First-principles data

Within PBEsol, the (11-20) In2GaAl2As5 surface (R3m, #160) (8.3-Å-thick slab) is found to have an IP of 5.14 eV.
Within PBE+D3, the (100) surface of In4GaP2As3 (Imm2) (4.2 Å film) is found to have an IP of 5.23 eV.
A nanosheet of ordered InSe0.5S0.5 (P-3m1, #164) (number of layers: 1) was studied in LDA (remark: doubtful), where its IP equals 6.32 eV.
A nanosheet of ordered GaSe0.25S0.75 (Cm, #8) (number of layers: 1) was studied in PBEsol+D3(BJ) (remark: doubtful), where its IP equals 6.04 eV.
Within LDA, the (11-20) O3-NaScO2 surface (R-3m, #166) (9.4-Å-thick slab) is found to have an IP of 4.89 eV.
Within SCAN, the (11-20) ordered CdS0.6Se0.4 surface (R3m, #160) (4.2-Å-thick slab) is found to have an IP of 6.09 eV.
A nanosheet of ZrSnS4 (P2/m, #10) (2-layer) was studied in r2SCAN+D3(BJ), where its IP equals 6.91 eV.
Within PBE, the neutral V_Te defect (next to 1 Te and 2 Zr) in a sheet of ZrTe5 (simulation box of 36 atoms) (remark: doubtful: the k-points may have missed a band edge, or a crossing of bands) is found to have an IP of 4.64 eV.
the (010) orthorhombic Cd2SnO4 surface (14.9-Å-thick slab) was studied in r²SCAN, where its IP equals 6.05 eV.
Within PBE, the (010) Hg3O2Cl2 surface (P21/c, #14) (10.6-Å-thick slab) (remark: doubtful: the cells may differ in a second way, such as a distortion that only some of them made, so their differences needn't come from the stated change) is found to have an IP of 6.88 eV.
Within LDA, the (010) LaCu2InO4 surface (C2/m, #12) (9.1-Å-thick slab) is found to have an IP of 4.41 eV.
Within r²SCAN, a nanosheet of BiSb3S3Te3 (Cm, #8) (2-layer) (remark: doubtful) is found to have an IP of 5.32 eV.
A nanosheet of HfSSe (P3m1, #156) (4-layer) was studied in PBE+D3(BJ), where its IP equals 5.67 eV.
the (001) LiBeAs surface (P4/nmm, #129) (12.1-Å-thick slab) was studied in PBE0@PBE, where its IP equals 3.84 eV.
the (11-20) In2GaN3 surface (P3m1, #156) (5.1-Å-thick slab) was studied in PBE+D3(BJ), where its IP equals 5.09 eV.
the (100) orthorhombic Bi2Se3 surface (Pnma, #62) (5.8-Å-thick slab) was studied in PBE+D3(BJ), where its IP equals 5.50 eV.
Within RPBE, the (11-20) Cd2AsCl surface (P3m1, #156) (9.0-Å-thick slab) is found to have an IP of 5.01 eV.
the (010) In4GaAlN6 surface (Cm, #8) (10.2-Å-thick slab) was studied in r²SCAN, where its IP equals 5.28 eV.
Within PBE, the (010) LiAgTa2Te6 surface (C2/m, #12) (5.5-Å-thick slab) is found to have an IP of 4.45 eV.
Within r²SCAN, the (010) surface of Sb4Te5Se (Cm) (4.2 Å film) is found to have an IP of 5.02 eV.
Within r²SCAN, the (11-20) BaCaGa4P4 surface (P-3m1, #164) (3.9-Å-thick slab) is found to have an IP of 3.43 eV.
Within optB88-vdW, a (110) surface slab of SrS (t ≈ 8 Å, outermost Sr atoms replaced with Sn) is found to have an IP of 5.40 eV.
Within r²SCAN, the (11-20) wurtzite BN surface (7.7-Å-thick slab) is found to have an IP of 6.89 eV.
When WS2 (R3m) is measured, the ionisation energy is 5.74 eV (film, 1 layer). A sheet of 2H-WS2 (P63/mmc) (5 layers) was studied in rev-vdW-DF2, where its IP equals 5.36 eV.
Within HSEsol, a nanosheet of ε-InSe (number of layers: 1) is found to have an IP of 6.59 eV.
When ZnS (phase not stated) is measured, the ionisation energy is 7.5 eV. the (11-20) 15R-ZnS surface (R3m, #160) (5.8-Å-thick slab) was studied in PBE, where its IP equals 6.16 eV.
A nanosheet of MoSSe (Pnma, #62) (number of layers: 1) was studied in LDA, where its IP equals 5.85 eV.
Within HSE06@PBE, the (110) thortveitite-type In2Ge2O7 surface (C2/m, #12) (10.5-Å-thick slab) is found to have an IP of 8.82 eV.
Within PBE, a nanosheet of LaOBiSeS is found to have an IP of 5.23 eV.
The (001) surface of beta-Ag2Te (P21/c) (7.7 Å film) was studied in r2SCAN+D3(BJ), where its IP equals 4.63 eV.
The (101) surface of YOCl (P4/nmm) (6.6 Å film) was studied in SCAN, where its IP equals 6.75 eV.
Within vdW-DF2, a (100) surface slab of MgSiO3 (~10 Å thick, indexed on the ordered crystal's axes, outermost Si replaced by Sn) is found to have an IP of 6.71 eV.